Calculated properties

r2SCAN, from the Fermi surface run on Mg₂RhSc₂ (space group I4/mmm) finished: mean plasma frequency = 3.86 eV
r2SCAN, from the Fermi surface run on AgGaPt₂ (space group P4/mmm) finished: mean plasma frequency = 3.30 eV
r2SCAN, from the Fermi surface run on Al₂Mg₅Sr (space group Immm) finished: mean plasma frequency = 4.52 eV
r2SCAN, from the Fermi surface run on C₅NbZr₄ (space group R-3m) finished: mean plasma frequency = 3.91 eV
r2SCAN, from the Fermi surface run on Ga₃Y₄Zn (space group Imm2) finished: mean plasma frequency = 2.75 eV
r2SCAN, from the Fermi surface run on In₃S₂Se₂ (space group R-3m) finished: mean plasma frequency = 3.32 eV
r2SCAN, from the Fermi surface run on Sc₂Si₃ (space group Fdd2) finished: mean plasma frequency = 2.94 eV
r2SCAN, from the Fermi surface run on BaLaPb6 (space group P4/mmm) finished: mean plasma frequency = 5.59 eV
r2SCAN, from the Fermi surface run on Au₂Cd₃In (space group P3m1) finished: mean plasma frequency = 7.92 eV
r2SCAN, from the Fermi surface run on ZrTi3N4 (space group Pm-3m) finished: mean plasma frequency = 7.47 eV
r2SCAN+rVV10, from the Fermi surface run on Li4Ba3Bi4 (space group Immm) finished: mean plasma frequency = 1.34 eV
r2SCAN, from the Fermi surface run on C₂GaTi₃ MAX phase finished: mean plasma frequency = 3.60 eV
r2SCAN, from the Fermi surface run on Be₄IrV (space group F-43m) finished: mean plasma frequency = 3.56 eV
r2SCAN, from the Fermi surface run on AuCa₃ (space group Pm-3m) finished: mean plasma frequency = 1.93 eV
r2SCAN, from the Fermi surface run on Ba₅I₄Sb (space group I4/m) finished: mean plasma frequency = 3.46 eV
r2SCAN, from the Fermi surface run on CuGaGe₂Y₂ (space group P-6m2) finished: mean plasma frequency = 4.34 eV
r2SCAN+rVV10, from the Fermi surface run on Cu₂Mg (space group Cmcm) finished: mean plasma frequency = 7.77 eV
r2SCAN, from the Fermi surface run on CHf₂Tl (space group P6₃/mmc) finished: mean plasma frequency = 4.20 eV
r2SCAN+rVV10, from the Fermi surface run on D022 NbAl3 (space group I4/mmm) finished: mean plasma frequency = 1.63 eV
r2SCAN, from the Fermi surface run on CNZr₂ (space group R-3m) finished: mean plasma frequency = 6.05 eV
r2SCAN, from the Fermi surface run on Ga₃GeLa₄ (space group Pmm2) finished: mean plasma frequency = 2.25 eV
r2SCAN, from the Fermi surface run on C₂Hf₃O (space group C2/m) finished: mean plasma frequency = 4.55 eV
r2SCAN, from the Fermi surface run on GeTi₃ (space group Cmcm) finished: mean plasma frequency = 1.79 eV
r2SCAN+rVV10, from the Fermi surface run on I₂Sc₂Te (space group R-3m) finished: mean plasma frequency = 2.96 eV
r2SCAN+rVV10, from the Fermi surface run on As₂NiZr₂ (space group P6₃/mmc) finished: mean plasma frequency = 2.36 eV
r2SCAN, from the Fermi surface run on Hf₃Sn (space group P6₃/mmc) finished: mean plasma frequency = 3.19 eV
r2SCAN+rVV10, from the Fermi surface run on InPdZn (space group Cmcm) finished: mean plasma frequency = 6.33 eV
r2SCAN, from the Fermi surface run on Al₃Pd₄Zn (space group R3) finished: mean plasma frequency = 5.57 eV
r2SCAN, from the Fermi surface run on MnP-type PtSi finished: mean plasma frequency = 4.85 eV [experimental value: PtSi (Pnma): plasma energy = 3.69 eV (film, IR ellipsometry)]
r2SCAN+rVV10, from the Fermi surface run on Li2HgBi (space group F-43m) finished: mean plasma frequency = 4.65 eV
r2SCAN+rVV10, from the Fermi surface run on Pd5Te (space group C2/m) finished: mean plasma frequency = 4.19 eV
r2SCAN, from the Fermi surface run on B2 NiAl (space group Pm-3m) finished: mean plasma frequency = 7.35 eV